Calculated properties

Formula & Symmetry & System & Method & Volume [Å^3/atom] & experimental value \\
\hline
Li₁₄MnCuO₉ & P3 & biaxial ε_∥ = +1%, (0001) plane & DFT-PBEsol & 9 & - \\
Cs₂GeClBr₅ & I4mm & - & hybrid DFT (HSE06) & 36 & - \\
Si₅Ge₆C & P3m1 & - & DFT (r2SCAN) & 20 & - \\
Pt₃AuSn₈ & R3̄ & - & DFT-PBEsol & 23 & - \\
PbSiP2 & I-42d & - & DFT-PBEsol & 22 & - \\
alpha-SnO & - & -1.2% axial strain in the [110] direction & r²SCAN+D3(BJ) & 17 & unstrained SnO (P4/nmm): volume 17.46 Å³/atom (diffraction) \\
GaAl₃N₃As & P3m1 & - & DFT (r2SCAN) & 13 & - \\
Ba₃CaHf₂Se₈ & P3̄m1 & - & SevenNet-l3i5 (machine-learned potential) & 34 & - \\